When alpha-Ti (P63/mmc) (at 6 GPa) is calculated with GGA-PBEsol, the average volume per atom is 16.0 Å³ per atom. Experiment gives Ti (P63/mmc) at ambient pressure a volume of 17.64 Å³/atom (diffraction). When C54-Si$_2$Ti (at 8 GPa) is calculated with GGA-PBEsol, the D(E) averaged from about 0.2 eV below to about 0.2 eV above E$_F$ is 0.353 states/eV per atom, the G$_{Hill}$ is 134.0 GPa, the Young's modulus E in the Hill approximation is 324.3 GPa, the VRH Poisson's ratio is 0.210, the polycrystalline longitudinal elastic wave velocity v$_l$ is 9.130 km/s and the aggregate shear-wave velocity V$_S$ is 5.531 km/s. Experimentally, Si2Ti (Fddd) at ambient pressure has a shear modulus of 115 GPa, a Young's modulus of 250 GPa, a Poisson's ratio of 0.24, a longitudinal speed of sound of 8.629 km/s (single crystal, Hill average of Nakamura's measured single-crystal elastic constants) and a transverse speed of sound of 5.345 km/s (single crystal, Hill average of Nakamura's measured single-crystal elastic constants). We ran PET-OMAD-S (machine-learned potential) on BGaP$_2$ (R3m) and found that its average volume per atom is 15.5 Å³ per atom. When ordered Ta$_{0.5}$Nb$_{0.5}$Si (P$\bar{6}$m2) is calculated with PET-MAD-S 1.6 (machine-learned potential), the lowest zone-center optical phonon frequency (negative if imaginary) is 62.92 cm-1. When β-GaNi is calculated with r²SCAN, the D(E) averaged from about 0.2 eV below to about 0.2 eV above E$_F$ is 0.410 states/eV per atom, the average Fermi velocity is 7.599 10⁵ m/s, the G$_{Hill}$ is 49.48 GPa, the Young's modulus E in the Hill approximation is 135.8 GPa, the C$_{11}$ is 199.1 GPa and the C$_{12}$ is 165.3 GPa. We ran r²SCAN on B2 AlNi and found that its average volume per atom is 11.7 Å³ per atom. In the lab, it shows a volume of 11.96 Å³/atom (diffraction). When SrMgO2 (P4/mmm) is calculated with PBE+D3(BJ), the bulk elastic modulus is 109 GPa. When rhombohedral KNbO$_3$ (at 6 GPa) is calculated with GGA-PBEsol, the cell length a is 5.588 angstrom, the c is 6.852 angstrom, the calculated density is 4.839 g cm⁻³, the mean nearest-neighbour (NN) spacing is 2.074 angstrom, the distance from potassium to the closest atom in its first coordination shell is 2.734 angstrom and the maximum first-shell bond length around potassium is 2.859 angstrom. When KNbO3 (orthorhombic, Amm2) at ambient pressure is measured, the density is 4.617 g/cm³. We ran GGA-PBEsol on zinc-blende InP (uniaxial strain ∥ [111]: -1.5%) and found that its average volume per atom is 25.1 Å³ per atom. When unstrained InP (F-43m) is measured, the volume is 25.03 Å³/atom (diffraction). We ran PET-MAD-S 1.6 (machine-learned potential) on fluorite-type H$_2$La (Fm$\bar{3}$m) (remark: without LO-TO splitting) and found that its highest optical phonon frequency at Γ is 933 cm-1. We ran GGA-PBEsol on AuK$_3$O (Pm$\bar{3}$m) and found that its lowest zone-center optical phonon frequency (negative if imaginary) is 45.58 cm-1. When NiSnTi (F$\bar{4}$3m) (lattice fixed to that of HfNiSn) is calculated with PW91, the largest on-site spin moment is 0.000 μB. When C$_3$Si$_2$Ti (I$\bar{4}$m2) is calculated with GGA-PBEsol, the C$_{33}$ is 326.9 GPa, the C$_{44}$ is 66.17 GPa, the VRH Poisson's ratio is 0.320, the polycrystalline longitudinal elastic wave velocity v$_l$ is 9.440 km/s, the aggregate shear-wave velocity V$_S$ is 4.855 km/s and the Debye temperature from elastic constants is 723.8 K. When Ga-I (sheared by +3.6% between the [010] and [001] axes) is calculated with r²SCAN, the D(E) averaged from about 0.2 eV below to about 0.2 eV above E$_F$ is 0.174 states/eV per atom, the average Fermi velocity is 8.463 10⁵ m/s, the orientationally averaged unscreened plasma frequency is 5.569 eV, the product of resistivity and electron mean free path, averaged over directions is 20.25 10⁻¹⁶ Ω m², the ΔE vs. the undeformed cell is 3.779 meV atom⁻¹ and the shear stress τ is 1.748 GPa. We ran GGA-PBE on C$_2$HfMoV (R3m) (remark: doubtful: it includes the strain energy of another functional's geometry) and found that its formation enthalpy is -0.49 eV per atom. When rock-salt ScAs (Fm-3m) (at 15 GPa) is calculated with GGA-PBEsol, the VRH Poisson's ratio is 0.290, the polycrystalline longitudinal elastic wave velocity v$_l$ is 6.569 km/s, the aggregate shear-wave velocity V$_S$ is 3.572 km/s and the Debye temperature from elastic constants is 456.9 K.